## In3PS3 (C2221)
HSE06 hybrid DFT results
average volume per atom: 27 Å³ per atom

## Rb<sub>4</sub>Ba<sub>3</sub>Bi(CO<sub>3</sub>)<sub>4</sub>SeF<sub>3</sub> (Pmm2)
rev-vdW-DF2 results
average volume per atom: 19 Å³ per atom

## Ag<sub>2</sub>CdBi (Pmm2)
r²SCAN+rVV10 results
average volume per atom: 22 Å³ per atom

## Y<sub>2</sub>NbN<sub>3</sub> (P6<sub>3</sub>/mmc)
r2SCAN meta-GGA results
average volume per atom: 13 Å³ per atom

## Sc<sub>2</sub>MgB<sub>2</sub>O<sub>2</sub> (R-3m)
r2SCAN meta-GGA results
average volume per atom: 10 Å³ per atom

## Sc<sub>3</sub>CO<sub>2</sub> (Immm)
r2SCAN meta-GGA results
average volume per atom: 12 Å³ per atom

## SSb2SeTe (R3m, #160)
r²SCAN+rVV10 results
average volume per atom: 28 Å³ per atom

## Ra<sub>2</sub>Pb (Pnma)
HSE06 hybrid DFT results
average volume per atom: 50 Å³ per atom

## Cs2In2TeS3 (C2/c)
r²SCAN+rVV10 results
average volume per atom: 35 Å³ per atom

## RbKLiFeF<sub>6</sub> (F-43m)
r2SCAN meta-GGA results
average volume per atom: 13 Å³ per atom

## lanthanum monoantimonide (P-6m2)
r2SCAN meta-GGA results
average volume per atom: 36 Å³ per atom
measured: LaSb (Fm-3m): volume = 33.93 Å³/atom (diffraction)

## Cu3Si2 (R-3c)
r2SCAN meta-GGA results
average volume per atom: 14 Å³ per atom